Tersoff (force field) run on 2H-AsGa, +3% equibiaxial strain in (0001) finished: mean atomic volume = 23 Å³/atom [lab value: unstrained AsGa (F-43m): volume = 22.59 Å³/atom (diffraction)]
LDA run on rhombohedral GaPSZn (R3m, #160), -1.5% equibiaxial strain in (0001) finished: mean atomic volume = 19 Å³/atom